DFT results

hexagonal PbO in P63mc, No. 186 by rev-vdW-DF2 => elastic modulus C33 25.96 GPa, elastic modulus C44 8.00 GPa, ν_VRH 0.416
rhombohedral Ir3Al3Ti2 in R-3m, No. 166 by r2SCAN meta-GGA => elastic modulus C33 379.6 GPa, elastic modulus C44 90.53 GPa, ν_VRH 0.249, polycrystalline P-wave velocity 5.705 km s⁻¹, isotropic aggregate VS 3.297 km s⁻¹, Debye temperature derived from elastic moduli 444.0 K
tetragonal NiPdZr4 in I422, No. 97 by DFT (PBEsol) => elastic modulus C33 189.6 GPa, elastic modulus C44 22.65 GPa, ν_VRH 0.422, polycrystalline P-wave velocity 4.543 km s⁻¹, isotropic aggregate VS 1.673 km s⁻¹, Debye temperature derived from elastic moduli 213.2 K
AuGaSe2 in R-3m by r2SCAN meta-GGA => elastic modulus C33 261.6 GPa, elastic modulus C44 4.59 GPa, ν_VRH 0.392
tetragonal Sc4CP2 in I4/mmm, No. 139 by DFT (PBEsol) => elastic modulus C33 240.3 GPa, elastic modulus C44 38.42 GPa, ν_VRH 0.267, polycrystalline P-wave velocity 7.274 km s⁻¹, isotropic aggregate VS 4.100 km s⁻¹, Debye temperature derived from elastic moduli 525.4 K
trigonal ZnCd5S5Te in P3m1, No. 156 by r2SCAN meta-GGA => elastic modulus C33 100.4 GPa, elastic modulus C44 13.86 GPa, ν_VRH 0.366, polycrystalline P-wave velocity 4.043 km s⁻¹, isotropic aggregate VS 1.857 km s⁻¹, Debye temperature derived from elastic moduli 211.0 K
tetragonal CO2 in I-42d, No. 122 by r2SCAN meta-GGA => elastic modulus C33 332.3 GPa, elastic modulus C44 183.9 GPa, ν_VRH 0.166, polycrystalline P-wave velocity 10.32 km s⁻¹, isotropic aggregate VS 6.526 km s⁻¹, Debye temperature derived from elastic moduli 1089 K; vs experimental value: CO2 (Pa-3): Poisson's ratio = 0.26 (80 K), longitudinal speed of sound = 2.9 km/s (80 K, sound velocity measurement by Yamashita and Kato), transverse speed of sound = 1.65 km/s (80 K, sound velocity measurement by Yamashita and Kato), Debye temperature = 151.8 K (calorimetric, low-temperature limit)
hexagonal LuF3 in P63/m, No. 176, keeping the NpF3 lattice by r2SCAN meta-GGA => elastic modulus C33 32.21 GPa, elastic modulus C44 6.27 GPa, ν_VRH 0.324, polycrystalline P-wave velocity 2.735 km s⁻¹, isotropic aggregate VS 1.395 km s⁻¹, Debye temperature derived from elastic moduli 184.8 K
tetragonal NiRu2W3 in P4/mmm, No. 123 by DFT (PBEsol) => elastic modulus C33 448.3 GPa, elastic modulus C44 169.1 GPa, ν_VRH 0.304, polycrystalline P-wave velocity 5.561 km s⁻¹, isotropic aggregate VS 2.950 km s⁻¹, Debye temperature derived from elastic moduli 406.8 K
hexagonal Al2Cd3Sr in P6/mmm, No. 191 by HSE06 hybrid DFT => elastic modulus C33 104.6 GPa, elastic modulus C44 19.75 GPa, ν_VRH 0.273, polycrystalline P-wave velocity 3.771 km s⁻¹, isotropic aggregate VS 2.107 km s⁻¹, Debye temperature derived from elastic moduli 242.4 K
tetragonal Cr8N in P42/mnm, No. 136, keeping the V8N lattice by r2SCAN meta-GGA => elastic modulus C33 321.8 GPa, elastic modulus C44 79.50 GPa, ν_VRH 0.246, polycrystalline P-wave velocity 6.441 km s⁻¹, isotropic aggregate VS 3.740 km s⁻¹, Debye temperature derived from elastic moduli 534.2 K
hexagonal Sc4GaC2Bi in P-6m2, No. 187 by DFT (PBEsol) => elastic modulus C33 172.3 GPa, elastic modulus C44 49.13 GPa, ν_VRH 0.240, polycrystalline P-wave velocity 5.547 km s⁻¹, isotropic aggregate VS 3.243 km s⁻¹, Debye temperature derived from elastic moduli 412.0 K
Bi2S3 in R-3c by DFT (PBEsol) => elastic modulus C33 64.32 GPa, elastic modulus C44 16.93 GPa, ν_VRH 0.405, polycrystalline P-wave velocity 3.321 km s⁻¹, isotropic aggregate VS 1.326 km s⁻¹, Debye temperature derived from elastic moduli 148.8 K; vs experimental value: Bi2S3 (Pnma): longitudinal speed of sound = 2.864 km/s, transverse speed of sound = 1.6 km/s
Ni2B3 in P63/mmc by r2SCAN meta-GGA => elastic modulus C33 447.4 GPa, elastic modulus C44 165.6 GPa, ν_VRH 0.319, polycrystalline P-wave velocity 7.908 km s⁻¹, isotropic aggregate VS 4.078 km s⁻¹, Debye temperature derived from elastic moduli 671.7 K
K2NiH4 in I4/mmm, on the lattice of Rb2NiH4 by r2SCAN meta-GGA => elastic modulus C33 25.34 GPa, elastic modulus C44 4.80 GPa, ν_VRH 0.192, polycrystalline P-wave velocity 3.285 km s⁻¹, isotropic aggregate VS 2.027 km s⁻¹, Debye temperature derived from elastic moduli 246.0 K
tetragonal Al2AgSe4 in P-42m, No. 111 by DFT (PBEsol) => elastic modulus C33 53.95 GPa, elastic modulus C44 15.42 GPa, ν_VRH 0.344, polycrystalline P-wave velocity 3.520 km s⁻¹, isotropic aggregate VS 1.716 km s⁻¹, Debye temperature derived from elastic moduli 197.7 K
rhombohedral YLaSbP in R3m, No. 160 by HSE06 hybrid DFT => elastic modulus C33 115.7 GPa, elastic modulus C44 58.02 GPa, ν_VRH 0.244, polycrystalline P-wave velocity 4.789 km s⁻¹, isotropic aggregate VS 2.788 km s⁻¹, Debye temperature derived from elastic moduli 301.6 K
tetragonal Nb5Se2 in I4/mmm, No. 139 by rVV10 => elastic modulus C33 80.94 GPa, elastic modulus C44 4.81 GPa, ν_VRH 0.354
tetragonal Hg2SiSe4 in I-42m, No. 121, keeping the Hg2SiS4 lattice by HSE06 hybrid DFT => elastic modulus C33 57.70 GPa, elastic modulus C44 22.94 GPa, ν_VRH 0.369, polycrystalline P-wave velocity 3.141 km s⁻¹, isotropic aggregate VS 1.431 km s⁻¹, Debye temperature derived from elastic moduli 164.3 K
trigonal ZnBr2 in P-3m1, No. 164 by BEEF-vdW => elastic modulus C33 19.23 GPa, elastic modulus C44 2.90 GPa, ν_VRH 0.349
tetragonal RuMo8 in I4/mmm, No. 139 by DFT (PBEsol) => elastic modulus C33 457.1 GPa, elastic modulus C44 101.8 GPa, ν_VRH 0.323, polycrystalline P-wave velocity 6.401 km s⁻¹, isotropic aggregate VS 3.274 km s⁻¹, Debye temperature derived from elastic moduli 441.2 K
rhombohedral In2ZnGeO6 in R3, No. 146 by DFT (PBEsol) => elastic modulus C33 196.0 GPa, elastic modulus C44 47.10 GPa, ν_VRH 0.323, polycrystalline P-wave velocity 5.770 km s⁻¹, isotropic aggregate VS 2.949 km s⁻¹, Debye temperature derived from elastic moduli 439.1 K
trigonal Ti3S5Te in P31m, No. 157 by rev-vdW-DF2 => elastic modulus C33 34.93 GPa, elastic modulus C44 13.71 GPa, ν_VRH 0.199
tetragonal AlAuPt2 in P4/mmm, No. 123 by r2SCAN meta-GGA => elastic modulus C33 239.7 GPa, elastic modulus C44 51.45 GPa, ν_VRH 0.379, polycrystalline P-wave velocity 4.021 km s⁻¹, isotropic aggregate VS 1.776 km s⁻¹, Debye temperature derived from elastic moduli 240.2 K